DFT results

| Compound | Symmetry | System | Method | Remark | Result | experiment |
|---|---|---|---|---|---|---|
| Pb3ZrTi2O9 | P-3m1, trigonal | - | MACE-MPA-0 (machine-learned potential) | - | elastic modulus C44 54.20 GPa | - |
| Zr3AlC2 MAX phase | P63/mmc | - | DFT (PBE) | - | atomic volume 16.2 Å³ per atom | - |
| BeSeO4 | I-4 | - | LAK | - | electron effective mass 0.66 m_e | - |
| InNbO4 | P21/c, monoclinic | - | DFT (PBE) | - | atomic volume 11.7 Å³ per atom | InNbO4 (P2/c): volume 11.96 Å³/atom (diffraction) |
| ordered Ga1.5Al0.5BN3 | Cm, monoclinic | - | DFT-LDA | doubtful: it includes the strain energy of another functional's geometry | ΔH_f -0.66 eV per atom | - |
| In2WO6 | P42/mnm | +1% biaxial strain in the (001) plane | DFT (PBE) | - | (001) out-of-plane strain -0.650 % | - |
| In3SbP2 | I-4m2, tetragonal | -1% biaxial strain in the (110) plane | LDA+SOC | - | lowest Γ-point phonon frequency excluding acoustic modes (imaginary reported as negative) 40.63 cm⁻¹ | - |
| Ga6AsN5 | P31m, trigonal | +1.6% biaxial strain in the (0001) plane, other dimensions held | DFT (PBE) | - | nearest-neighbor distance averaged over all atoms 2.035 Å; shortest bond length from N to its first coordination sphere 1.977 Å; maximum distance from N to its first-shell neighbors 2.105 Å | - |